First-principles data

Formula	Space group	Case	Theory	Remark	Result	experimental value
In₂GeS₂	P3̄m1	-	optB86b-vdW	-	magnetization M 0.0 μ_B/atom	-
EuHg7GaP15	Cm	-	r²SCAN+rVV10	-	E_f -0.1 eV atom⁻¹	-
Li₁₄Ir₅B₁₀C₁₀	R3̄m	-	r²SCAN+D4	-	density 6.05 g/cm³; energy relative to competing phases 74 meV/atom; N(EF) 0.19 per eV per atom	-
Ta₈Pt₂C₇	P3̄m1	-	DFT (r2SCAN)	-	bulk elastic modulus 298 GPa	-
TiB₄O₂N₄	P1̄	-	DFT (r2SCAN)	-	mean atomic volume 10 Å³/atom	-
Pd2AgHg	Amm2	-	DFT (r2SCAN)	-	bulk elastic modulus 134 GPa	-
Cs₃SbO₄	Pmmn	-	r²SCAN+rVV10	-	density 4.94 g/cm³; energy relative to competing phases 6 meV/atom; cohesive energy 3.83 eV atom⁻¹	-
SrCu2SiS4	I-42m	(001) surface, sites: 1	the study of adsorption in the RPA (on RPBE's orbitals and r²SCAN+rVV10's structures)	-	E_ads^RPA(CO) -0.15 eV	-
Ta₃C₂	Fddd	-	DFT (r2SCAN)	-	density 14.67 g/cm³; energy relative to competing phases 53 meV/atom; cohesive energy 8.43 eV atom⁻¹; N(EF) 0.45 per eV per atom	-
Ni9OsPt2	C2/m	-	DFT (r2SCAN)	-	maximum on-site magnetic moment 0.88 μB; μ0M 0.62 T; absolute DOS spin polarization at EF 34 %; energy of the lowest non-ferromagnetic order relative to the ferromagnetic state 35.2 meV per magnetic atom	-
AuHg₂Sn	Cmce	-	r²SCAN+rVV10	-	E_f 0.0 eV atom⁻¹	-
Y₃HO₃ClF	P3̄m1	-	r²SCAN+rVV10	-	bulk elastic modulus 56 GPa	-
CuMg₂AlTe₄	I4̄	point defect Ni(Cu)	r²SCAN+rVV10, against HSE06's band edges	-	donor ionisation energy (EC − ED) 1.89 eV; acceptor transition level relative to the valence band maximum 1.94 eV; energy separation between the deepest defect level and the nearest band edge 0.68 eV; photon energy at the acceptor emission maximum 1.73 eV; defect capture barrier Eb (classical) 4.74 eV	-
Ga₂O₃	C2/m	(001) surface	r²SCAN+rVV10	the crystal distorts in a learned potential	ionization energy (IE) calculated with a semilocal XC functional 8.49 eV; depth of the conduction band minimum below the vacuum level in semilocal DFT 6.87 eV	Ga2O3 (β): electron affinity 4 eV (bulk)
MgInAsTe	Pmn2₁	-	r²SCAN+rVV10	-	E_f -0.6 eV atom⁻¹	-
Ca₄SiTe₂	Cc	(201̄) surface	DFT (r2SCAN)	may be polar	specific surface energy 0.7 J m-2	-
ReGaAl	I4mm	-	DFT (r2SCAN)	-	density 10.88 g/cm³; cohesive energy 4.78 eV atom⁻¹; N(EF) 0.407 per eV per atom	-
Ti₁₆Ru₁₅Sb	R3m	-	DFT (r2SCAN)	-	maximum on-site magnetic moment 1.21 μB; energy of the lowest non-ferromagnetic order relative to the ferromagnetic state -16 meV per magnetic atom	-
ZrTi₂Co₃	P4/mmm	-	DFT (r2SCAN)	-	E_f -0.4 eV atom⁻¹	-
Ra(NO₃)₂	P2₁/m	-	r²SCAN+rVV10	-	mean atomic volume 15 Å³/atom	-
BePdSe₂	P4₂/mmc	(114) surface	DFT (r2SCAN)	-	specific surface energy 0.7 J m-2	-
NbMoNi₃Si	R3m	-	DFT (r2SCAN)	-	E_f -0.4 eV atom⁻¹	-
MoO3	I-42d	-	DFT (r2SCAN)	-	mean atomic volume 17 Å³/atom	MoO3 (Pnma): volume 12.69 Å³/atom (diffraction)
Pt₂As₃	R3̄c	-	DFT (r2SCAN)	-	elastic shear modulus 48 GPa; Young's modulus of elasticity 129 GPa	-